{"compound": "SrSiSn₃", "space_group": "Fmm2, orthorhombic", "method": "rev-vdW-DF2", "theoretical energy band gap [eV]": 0.0}
{"compound": "Ti2BTe", "space_group": "R-3m", "system": "on the lattice of Hf2BTe", "method": "DFT (r2SCAN)", "theoretical energy band gap [eV]": 0.0}
{"compound": "SrH2PbO2Cl2", "space_group": "Cm", "method": "HSE03", "theoretical energy band gap [eV]": 4.4}
{"compound": "Mg5InSi", "space_group": "P4/mmm", "method": "DFT (LDA)", "theoretical energy band gap [eV]": 0.0}
{"compound": "BaCaLaNbO₆", "space_group": "I-4, tetragonal", "method": "hybrid DFT (HSE06)", "theoretical energy band gap [eV]": 5.0}
{"compound": "Cd₃ZnSeTe₃", "space_group": "R3m, rhombohedral", "method": "optB88-vdW", "theoretical energy band gap [eV]": 0.3}
{"compound": "TaGa₂Al₃", "space_group": "P-4m2, tetragonal", "system": "on the lattice of HfGa2Al3", "method": "HISS", "theoretical energy band gap [eV]": 0.0}
{"compound": "Al₃PAs₂", "space_group": "P6₃mc, hexagonal", "method": "DFT (PBEsol)", "theoretical energy band gap [eV]": 1.5}
{"compound": "LaNbO4", "space_group": "I41/a", "system": "-0.8% biaxial strain in the (001) plane", "expt.": "unstrained LaNbO4 (monoclinic fergusonite, C2/c): band gap 4.35 eV (powder, UV-vis diffuse reflectance)", "method": "hybrid DFT (HSE06)", "theoretical energy band gap [eV]": 5.9}
{"compound": "SrCa₂In₂As₄", "space_group": "C2/m, monoclinic", "method": "HISS", "theoretical energy band gap [eV]": 1.2}
{"compound": "BaCO3", "space_group": "R3m", "system": "+1% biaxial strain in the (0001) plane, other dimensions held", "method": "OFR2", "theoretical energy band gap [eV]": 4.6}
{"compound": "W₄GaGeC₂", "space_group": "P-6m2, hexagonal", "system": "on the lattice of V4GaGeC2", "method": "rSCAN", "theoretical energy band gap [eV]": 0.0}
{"compound": "double perovskite Na₂LiAlH₆", "method": "hybrid DFT (HSE06)", "theoretical energy band gap [eV]": 3.8}
{"compound": "ordered BeSe₀.₅Te₀.₅", "space_group": "I-42d, tetragonal", "system": "+2.25% biaxial strain in the (100) plane, other dimensions held", "method": "hybrid DFT (HSE06)", "theoretical energy band gap [eV]": 3.0}
{"compound": "B₂NAs", "space_group": "P-4m2, tetragonal", "system": "+0.8% uniaxial strain along [001]", "method": "DFT (r2SCAN)", "theoretical energy band gap [eV]": 0.2}
{"compound": "Mg4SSe3", "space_group": "Cm", "method": "evGW0@r2SCAN", "theoretical energy band gap [eV]": 4.7}
{"compound": "BePbSb₂", "space_group": "I-42d, tetragonal", "system": "+2% biaxial strain in the (100) plane, other dimensions held", "method": "DFT (r2SCAN)", "theoretical energy band gap [eV]": 0.0}
{"compound": "CuAgS₄O₁₀", "space_group": "P-1, triclinic", "method": "HISS", "theoretical energy band gap [eV]": 0.3}
{"compound": "Rb₂NaRhI₄Br₂", "space_group": "C2/m, monoclinic", "method": "hybrid DFT (HSE06)", "theoretical energy band gap [eV]": 2.3}
{"compound": "CdGaAsS", "space_group": "R3m, rhombohedral", "method": "hybrid DFT (HSE06)", "theoretical energy band gap [eV]": 1.4}
{"compound": "FeZnAl", "space_group": "Fmm2", "method": "hybrid DFT (HSE06)", "theoretical energy band gap [eV]": 0.0}
{"compound": "InAl₄NAs₄", "space_group": "R3m, rhombohedral", "method": "hybrid DFT (HSE06)", "theoretical energy band gap [eV]": 0.5}
{"compound": "In4PAsSb2", "space_group": "R3m", "system": "at 2 GPa", "method": "hybrid DFT (HSE06)", "theoretical energy band gap [eV]": 0.0}
{"compound": "HfTiGe₂O₈", "space_group": "Cmm2, orthorhombic", "system": "on the lattice of HfSnGe2O8", "method": "vdW-DF-cx", "theoretical energy band gap [eV]": 1.6}
{"compound": "CdZn₅S₄Se₂", "space_group": "P3m1, trigonal", "system": "at 1 GPa", "method": "DFT (LDA)", "theoretical energy band gap [eV]": 1.3}
{"compound": "GaAl2N3", "space_group": "I-4m2", "system": "-4.5% uniaxial strain along [001], other dimensions held", "expt.": "GaAl2N3 (alloy, P63mc): band gap 4.87 eV (film, optical transmittance and reflectance)", "method": "hybrid DFT (HSE06)", "theoretical energy band gap [eV]": 4.5}
{"compound": "NbSe₂", "space_group": "R-3m, rhombohedral", "expt.": "NbSe2 (P63/mmc): band gap 0 eV (a metal, no gap)", "method": "PBEsol+DMFT", "theoretical energy band gap [eV]": 0.0}
{"compound": "Ti3C", "space_group": "Immm", "method": "HSEsol", "theoretical energy band gap [eV]": 0.0}
{"compound": "rock-salt LaO", "space_group": "Fm-3m", "system": "+1.5% biaxial strain in the (001) plane", "expt.": "unstrained LaO (NaCl type, Fm-3m): band gap 0 eV (metallic, no gap)", "method": "HISS+SOC", "theoretical energy band gap [eV]": 0.0}
{"compound": "TaWN₂", "space_group": "Cmc2₁, orthorhombic", "method": "hybrid DFT (HSE06)", "theoretical energy band gap [eV]": 0.0}
{"compound": "CaGeP₂", "space_group": "I-42d, tetragonal", "method": "hybrid DFT (HSE06)", "theoretical energy band gap [eV]": 1.5}
{"compound": "Li2O", "space_group": "P42/mnm", "system": "-2.4% biaxial strain in the (110) plane", "expt.": "unstrained Li2O (Fm-3m): band gap 8.0 eV (single crystal)", "method": "hybrid DFT (HSE06)", "theoretical energy band gap [eV]": 5.1}